First-principles data

ZrTiGe₂ [Pmma], ε_biax = +2% in the (001) plane, all other strains zero | MACE-MPA-0 (machine-learned potential) (remark: doubtful) | energy relative to the unstrained cell: 15.05 meV/atom | mean in-plane stress, positive in tension: 6.323 GPa
Ca₃Ni₄As₄ [I-43m] | GGA-PBE | lattice constant a: 7.365 Å
Cs₂CdHgF₆ [Fm-3m] | GGA-PBE | formation energy: -2.2 eV per atom
SnPb₂S₃ [I4/mmm], under uniaxial strain of +1.5% in the [001] direction | PET-OMAD-S (machine-learned potential) | volume: 25 Å³ per atom
TiPtSi [F-43m], -0.5% uniaxial strain along [001] | GW (G0W0 from PBEsol) | theoretical smallest direct gap: 2.284 eV
InGaTe₂, freestanding sheet | GGA-PBE (remark: doubtful) | electron affinity: 4.1 eV
SnC₇ [P-43m] | GGA-PBE | formation energy: 1.3 eV per atom
orthorhombic perovskite sodium zinc fluoride, -3% isotropic strain within the (001) plane | CHGNet 0.3.0 (machine-learned potential) | volume: 12 Å³ per atom [experiment: unstrained NaZnF3 (Pnma): volume 11.72 Å³/atom (293 K, diffraction)]